Simulation summary

InGeTaO6 (P312) / DFT-HSE06 / computed band gap: 4.42 eV
TlBiCl6 (R3) / DFT-HSE06 / computed band gap: 3.06 eV
MgNiSb2F16 (P-1) / DFT-HSE06 / computed band gap: 3.12 eV
orthorhombic perovskite sodium magnesium hydride / DFT-HSE06 / computed band gap: 4.57 eV
rock-salt vanadium mononitride / r2SCAN+rVV10 / computed band gap: 0.00 eV [experimental value: band gap = 0 eV (NaCl type, a metal, no gap)]
HfFe2Si2 (I4/mmm) / DFT-r2SCAN / computed band gap: 0.00 eV
Ca2TeI2 (R-3m) / r2SCAN+rVV10 / computed band gap: 2.93 eV
Li2PtO3 (C2/m) / DFT-HSE06 / computed band gap: 3.74 eV [experimental value: band gap = 2.3 eV (UV-visible reflectance)]
U2RuC2 (I4/mmm), no spin / DFT-r2SCAN / computed band gap: 0.00 eV
NpCdPb2 (P4/mmm) / DFT-r2SCAN / computed band gap: 0.00 eV
CABB (Cs2AgBiBr6) (Fm-3m) / r2SCAN+rVV10 / computed band gap: 1.60 eV [experimental value: band gap = 2.22 eV (cubic double perovskite, powder, UV-Vis absorption)]
Hf4Hg4N3 (P-6m2) / DFT-r2SCAN / computed band gap: 0.00 eV